Calculations on Cd2HgS2Te [I-4m2] with sX-LDA yield a calculated energy band gap of 0.63 eV. Calculations on the (001) face of cubic Co₄InO₈ [F4̄3m] (8.1 Å thick layer) with r2SCAN yield an electron work function of 5.74 eV. With PBEsol, we obtain for the (111) face of cubic Pd₆BBi₂ [Fm3̄m] (19.3 Å thick layer) an E_surf of 0.91 J/m2. Calculations on the (112̄0) face of trigonal Ta₃MoGa₂C₂ [P3m1] (7.7 Å thick layer) with r2SCAN yield a mean distance to the closest neighbouring atom of 2.244 Å, a film thickness measured between the outermost atomic centers of 6.327 Å and a shortest interatomic distance of 1.998 Å. With PBEsol, we obtain for Ge substituting for Ga (site 2 of 2) in ZnGa4Al5 [P-1] (1 in 20) a ΔE_sub of 0.28 eV. With r2SCAN, we obtain for the (110) surface of WO2 [Fm-3m] (6.9 Å film) an electron work function of 4.03 eV. Experiment gives WO2 (P21/c) a work function of 4.95 eV. With PBEsol, we obtain for an Al atom occupying a Ga lattice site (14-fold site) in rhombohedral MnCo₄Ga₃ [R3̄m] (1 of 12 replaced) (remark: doubtful: the average over energy may be far from the value at the Fermi level itself, and can even change the other way) a spin polarization near the Fermi level of 33.51 %. With HSE06, we obtain for neutral interstitial F in rhombohedral KBa₂O₆I [R3̄] (simulation box of 30 atoms) (remark: doubtful) a calculated maximum gap around the Fermi energy of 2.640 eV. Calculations on a Se atom occupying a Si lattice site in chalcopyrite magnesium silicon arsenide (1 of 8 replaced) with HSE06 (remark: doubtful: it includes the strain energy of another functional's geometry) yield a ΔE_sub of 2.44 eV. With HSE06, we obtain for a neutral Ag-on-Cd antisite in monoclinic KAgCdS₂ [P2/c] (30 atoms per supercell, pure elements as reference) (remark: doubtful: it includes the strain energy of another functional's geometry) a formation energy E_f of 1.88 eV. Calculations on face-centered tetragonal indium with r2SCAN yield a volume per atom of 26.6 Å³/atom. Measurements on In (I4/mmm) find a volume of 25.49 Å³/atom (diffraction). Calculations on tetragonal Co₃PtNi₂Cu₂Al₈ [I4mm] with MACE-MPA-0 (machine-learned potential) yield a polycrystalline shear modulus in the Voigt-Reuss-Hill approximation of 69.12 GPa, a modulus of elasticity (Hill average) of 182.3 GPa, a Γ-point frequency of the computational cell's topmost phonon branch of 348.2 1/cm, a Co₂NiCuAl₄–Pt₂NiCuAl₄ mixing energy (P4mm endmembers as reference) of 3.674 meV atom⁻¹, a Poisson's ratio from the Hill-averaged bulk and shear moduli of 0.319 and a vL (polycrystal) of 6.111 km s⁻¹. With r2SCAN, we obtain for tetragonal KLiTe [P4/nmm] (remark: doubtful) a harmonic average of the effective mass of holes over crystal directions of 0.704 m_0. Calculations on the (112̄0) face of trigonal Cs₂KI₃ [P3̄m1] (10.5 Å thick layer) with r2SCAN yield a conduction band minimum below the vacuum level of 1.28 eV. With r2SCAN, we obtain for tetragonal In₄Bi₃Sb [I4mm] (remark: doubtful: it relaxed to a cell whose proportions differ from the given one's by over 8%) a mean density of states in a window of roughly ±0.4 eV centred on EF of 0.319 states/eV per atom and an InBi–InSb mixing energy (P4/nmm endmembers as reference) of 1.168 meV atom⁻¹. Calculations on a Sb atom occupying a Bi lattice site in rhombohedral YBiO₃ [R3c] (1 of 6 replaced) with r2SCAN yield a ΔE_sub of -0.02 eV.